DFT results

Crystal & Symmetry & System & Method & Result & measured \\
\hline
Ti7In2B12 & Immm & - & DFT (PBEsol) & ΔEf -0.94 eV atom⁻¹ & - \\
B3C3N2 & P-6m2 & V_{N}^0, N-rich & DFT (r2SCAN) & formation energy E_f 6.90 eV & - \\
hexagonal ReB2 & P63/mmc & - & DFT (r2SCAN) & G-modulus 291 GPa; modulus of elasticity in tension 686 GPa & shear modulus = 276 GPa (polycrystal, 300 K, resonant ultrasound spectroscopy), Young's modulus = 661 GPa (hexagonal ReB2 type, 295 K, resonant ultrasound spectroscopy) \\
Hf2CuSi2PSe & P4/nmm & - & r2SCAN+rVV10 & theoretical E_gap 0.00 eV & - \\
Y4N2SF2 & R-3m & - & DFT (r2SCAN) & G-modulus 75 GPa; modulus of elasticity in tension 188 GPa & - \\
WFe3B4 & Pm & - & DFT (r2SCAN) & largest local moment 2.54 Bohr magnetons; Js 1.13 T; magnitude of the spin polarisation of the Fermi-level density of states 34 %; min(E_non-FM) − EFM 7 meV per magnetic atom & - \\
Ba2AlNbO6 & P-3m1 & - & hybrid DFT (HSE06) & theoretical minimum direct band gap 4.28 eV; theoretical E_gap with SO coupling 4.27 eV & - \\
Mn4ScN5 & R-3m & - & DFT (r2SCAN) & largest local moment 3.40 Bohr magnetons; Js 0.00 T; magnitude of the spin polarisation of the Fermi-level density of states 0.00 %; min(E_non-FM) − EFM -90 meV per magnetic atom & - \\
MgNiGa2 & Cmcm & - & DFT (r2SCAN) & density 6.06 g/cm^3; formation energy with respect to competing phases -2 meV per atom; cohesive energy Ec 3.35 eV atom⁻¹; electronic DOS g(EF) 0.33 per eV per atom & - \\
RhAsSe & Pca2_1 & - & r2SCAN+rVV10 & density 8.09 g/cm^3; formation energy with respect to competing phases -138 meV per atom; cohesive energy Ec 4.54 eV atom⁻¹ & RhAsSe (pyrite type, Pa-3): density = 8.16 g/cm³ (298 K, X-ray density) \\
Ba2As & R-3m & - & vdW-DF-cx & ΔEf -0.89 eV atom⁻¹ & - \\
Sc2ZrSi2 & P4/mbm & - & DFT (r2SCAN) & density 4.11 g/cm^3; formation energy with respect to competing phases 110 meV per atom; cohesive energy Ec 5.37 eV atom⁻¹; electronic DOS g(EF) 0.71 per eV per atom & - \\
(01-12)-oriented CoNi3Si6P2 surface & R-3m & no spin & DFT (r2SCAN) & specific surface energy 0.98 J m-2 & - \\
Sb2Se3 & R-3m & - & HSE06+D3 & density 6.27 g/cm^3; formation energy with respect to competing phases 21 meV per atom & Sb2Se3 (Pnma): density = 5.81 g/cm³ (300 K) \\
MnPd2 & Pnma & neutral Mn vacancy, Mn-rich & DFT (r2SCAN) & formation energy E_f 2.67 eV & - \\
CuV2O6 & P-1 & - & r2SCAN+U & bulk modulus K 43 GPa & - \\